Mg6P3BrCl2 in R32; PET-OMAD-S+D3(BJ) (machine-learned potential); shear modulus (Hill average): 17.84 GPa; Young's modulus (Hill average): 48.31 GPa; highest zone-centre vibration of the computed cell: 327.8 cm⁻¹; energy of mixing from Mg2PCl and Mg2PBr in the P-6m2 structure: -0.286 meV/atom; Poisson's ratio (Hill average): 0.354
marcasite-type osmium diphosphide, (010)-oriented surface, 14.7 Å film; LDA (remark: doubtful: it includes the strain energy of another functional's geometry); surface energy: 2.29 J/m2
KNi2Se2 in I4/mmm, (100) surface, 3.9 Å film; r2SCAN; density of states within about 0.2 eV of the Fermi level: 0.730 states/eV per atom
Ti2NbCN2 in Immm, (001) surface, 9.1 Å film; PBE (remark: doubtful: it includes the strain energy of another functional's geometry); surface energy: 2.43 J/m2
Ga4Te3S, sheet; PBE (remark: doubtful); electron affinity: 4.37 eV
beta-Si3N4 in P63/m, neutral N vacancy (site 2 of 2), 28-atom cell; PBEsol (remark: doubtful); net spin moment of the cell: 0.305 μB; largest spin moment on one atom: 0.043 μB
ordered W₀.₅Mo₀.₅SSe in P3m1, No. 156, neutral vacant S site (site 1 of 4), 36-atom cell; GFN1-xTB (tight binding) (remark: doubtful: it relaxed to a cell whose proportions differ from the given one's by over 8%); theoretical widest gap near the Fermi level: 0.436 eV; theoretical gap between filled and empty levels: 0.436 eV [measured: W0.5Mo0.5SSe (alloy, P63/mmc): optical gap 1.74 eV (nanostructure, UV-Vis absorbance)]
hexagonal gallium nitride; revPBE (remark: doubtful: it includes the strain energy of another functional's geometry); formation energy: -0.47 eV/atom [measured: formation enthalpy -160 kJ/mol (298 K, thermochemical tables)]
AlB₂Fe₂ in Cmmm, No. 65, neutral vacant Al site, 25-atom cell, from the pure elements; SevenNet-0 (machine-learned potential); formation energy: 2.02 eV
AlAs₃In₂ in Cm, No. 8, neutral In-on-Al antisite defect, 30-atom cell, from the pure elements; MACE-MPA-0 (machine-learned potential); formation energy: 0.50 eV
PbSe (lead selenide) in I4/mmm, No. 139; LDA; theoretical band gap: 0.00 eV [measured: PbSe (phase not stated): band gap 0.27 eV (300 K, direct, at L point)]
Hf3Ta2S6Se4 in P3m1, As substituting for Se (site 4 of 4), 1 in 12; PBE+D3(BJ); lattice constant a: 3.527 Å; lattice constant c: 29.43 Å; mean distance from the doped site to its 3 nearest neighbours: 2.673 Å; change in volume per atom: -0.654 %
TiS₃ (titanium trisulfide), ultrathin sheet; PBE; mean distance to the nearest neighbour: 2.261 Å; height between the outermost atoms: 5.696 Å; lattice constant a: 3.420 Å; lattice constant b: 5.020 Å; mean distance from Ti to its 8 nearest neighbours: 2.534 Å
AlAs₂In₂P in Cm, No. 8; PBE; theoretical band gap: 0.46 eV
C15 Co₂Ta, Fe substitutional on Co, 1 in 16; PBE; lattice constant a: 6.724 Å; mean distance from the doped site to its 6 nearest neighbours: 2.362 Å; change in volume per atom: 0.291 %
beta-zirconium nitride chloride, O substitutional on Cl, 1 in 8; LDA (remark: doubtful: it includes the strain energy of another functional's geometry); substitution energy: 0.97 eV
trigonal tellurium, (0001)-oriented surface, 11.9 Å film; HSE06; electron affinity: 4.92 eV [measured: Te (hexagonal, P3121): electron affinity 4.44 eV]
ordered Mg₀.₅Zn₀.₅O in Pmc2₁, No. 26; r2SCAN+rVV10; formation energy: -2.28 eV/atom
ordered Sn₀.₅Ge₀.₅ in R3̄m, No. 166, (0001)-oriented surface, 14.1 Å film, hydrogen-capped; PBE; ionization potential: 4.37 eV
MnP-type nickel germanide, (100)-oriented surface, 5.3 Å film; PBE; work function: 4.36 eV
SSeW in P3̄m1, No. 164; HSE06; theoretical band gap: 1.23 eV [measured: SSeW (P3m1): optical gap 1.9 eV (film, 1 layer, 0 K, photoluminescence)]
Fe2P-type barium chloride, (101̄0)-oriented surface, 6.9 Å film; r2SCAN; theoretical band gap: 5.84 eV
Si₂SrZn₂ in Imm2, No. 44, (010)-oriented surface, 6.6 Å film; PBEsol (remark: doubtful); density of states within about 0.2 eV of the Fermi level: 0.436 states/eV per atom
N₂TaW in P6̄m2, No. 187, (112̄0)-oriented surface, 8.7 Å film; vdW-DF-cx; work function: 4.63 eV